Calculated properties

Ti8C5 (R-3m), at 16 GPa
functional: rSCAN
density of states within about 0.4 eV of the Fermi energy: 0.445 states/eV per atom

ZrTaCSi (R3m), pressure: 3 GPa
functional: PBE
atomic volume: 15 A^3/atom

SnSSe, ultrathin sheet
functional: MS2
remark: doubtful
electron affinity χ: 4.9 eV

CuNiSeTe (R3m)
functional: PBEsol
atomic volume: 17 A^3/atom

Al5As3Sb2 (Imm2)
functional: PBE
ρ_calc: 3.843 g/cm3
average nearest-neighbor distance: 2.522 angstrom
unit-cell edge length a: 4.197 angstrom
b-axis lattice constant: 21.02 angstrom
lattice parameter c: 5.908 angstrom
Al-site bond length averaged over the 4 nearest neighbours: 2.571 angstrom

V2CoIrSi8 (R3m)
functional: PET-OMat-S (machine-learned potential)
atomic volume: 15 A^3/atom

Au₂Cu₂InSn (I4mm)
functional: PBEsol
formation enthalpy: -0.1 eV/atom

BaPbSr₂Hf₄O₁₂ (I4/mmm), (001) in-plane biaxial strain of -0.5%
functional: r2SCAN
lattice strain Δd/d_0 of the (001) planes: 0.247 %

CdZnSi₂O₆ (R3)
functional: HSE06@PBE
calculated band gap: 4.8 eV

zinc blende ZnO, (111) in-plane biaxial strain of -0.5%
functional: LDA+U
lowest zone-center optical phonon frequency (negative if imaginary): 429.3 cm⁻¹

high quartz (SiO₂), (11-20)-plane biaxial strain: +2%, cell clamped out of plane
functional: PET-MAD-S 1.6 (machine-learned potential)
total energy per atom referenced to zero strain: 10.32 meV per atom
mean in-plane stress σ_∥ (positive = tensile): 5.871 GPa

AuCl, sheet, -1% biaxial strain in its plane
functional: WC
electron effective mass: 3.04 m₀

Zr₂CN (P-3m1)
functional: LAK
remark: doubtful: it includes the strain energy of another functional's geometry
formation enthalpy: -1.4 eV/atom

GeSi5N8 (Pm), -3.6% biaxial strain in the (100) plane, other dimensions held
functional: PBEsol
average nearest-neighbor distance: 1.703 angstrom
shortest bond length from Ge to its first coordination sphere: 1.754 angstrom
first-shell Ge bond distance (max.): 1.802 angstrom

perite PbBiO₂Cl, +6.75% shear deformation between [010] and [001]
functional: r2SCAN
calculated minimum vertical band gap: 2.537 eV
experiment: PbBiO2Cl (Cmcm): optical gap 2.45 eV (at an unstated temperature, by diffuse reflectance, on a powder)

ZnCd (Fd-3m)
functional: PBEsol
atomic volume: 18 A^3/atom